optPBE-vdW run on platinum silicide (Pt₅Si₂) in C2/c finished: energy of formation = -0.5 eV per atom
HISS run on C₄H₁₀ in P2₁/c, at p = 1 GPa finished: calculated smallest direct gap = 9.522 eV
HSE06 run on C₄H₁₂Cl₂CoN₂₀ in P4nc finished: net moment = 0.0 μB per atom
PBEsol run on MgSi₂O₅ in Cmcm finished: energy of formation = -2.7 eV per atom
rev-vdW-DF2 run on intermetallic Ca₂PdAu₃In₂ in P3m1, (0001) plane strained biaxially by +1% finished: density of states within about 0.2 eV of the Fermi level = 0.477 states/eV per atom
HSE06@PBE run on ordered Mg₀.₅Zn₀.₅O in Pna2₁ finished: calculated smallest direct gap = 3.918 eV [experiment: Mg0.5Zn0.5O (alloy, P63mc): band gap = 4.5 eV (film)]
r²SCAN run on BaBiO3 in Pm-3m finished: volume = 17 Å³ per atom [experiment: BaBiO3 (C2/m): volume = 16.42 Å³/atom (diffraction)]
HISS run on C₈H₂₆Al₂N₄ in P-1 finished: calculated band gap = 5.6 eV
vdW-DF-cx run on PdCrSe4 in P2/m finished: density of states within about 0.2 eV of the Fermi level = 0.456 states/eV per atom, spin polarisation near the Fermi level = 40.43 %, largest spin moment on one atom = 2.792 μB
r²SCAN run on sodium molybdenum oxide (Na₃MoO₄) in I-42m finished: density = 3.240 g/cm³, mean distance to the nearest neighbour = 2.013 Å, lattice constant a = 5.502 Å, lattice constant c = 7.753 Å, mean distance from the Mo site to its 4 nearest neighbours = 1.836 Å
AM05 run on Ba₂YLuAu₂Te₆ in C2/m finished: calculated smallest direct gap = 0.779 eV
LDA run on intermetallic TiMn₂ in Fd-3m, noncoplanar tetrahedral spin state (remark: doubtful) finished: volume = 12 Å³ per atom [experiment: TiMn2 (P63/mmc): volume = 13.27 Å³/atom (diffraction)]
HSE06 run on barium strontium copper arsenide (Ba₂SrCu₃As₃) in R32, ordered R32 structure with 58% unlike-atom pairs (remark: doubtful: it includes the strain energy of another functional's geometry) finished: energy of formation = -0.9 eV per atom
r²SCAN run on lanthanum manganese germanide (LaMnGe) in Pmmn, up-down-up-down spin configuration (remark: doubtful) finished: energy relative to the parallel start = -152.6 meV per Mn atom
LDA run on InSe in I4/mmm, +1% biaxial strain in the (001) plane finished: density of states within about 0.2 eV of the Fermi level = 0.147 states/eV per atom, energy relative to the unstrained cell = 1.793 meV/atom, mean in-plane stress, positive in tension = 1.308 GPa
LDA run on iron monoboride in P-6m2, -0.75% [1-100] uniaxial strain finished: volume = 8 Å³ per atom [experiment: unstrained FeB (Pnma): volume = 8.23 Å³/atom (300 K, diffraction)]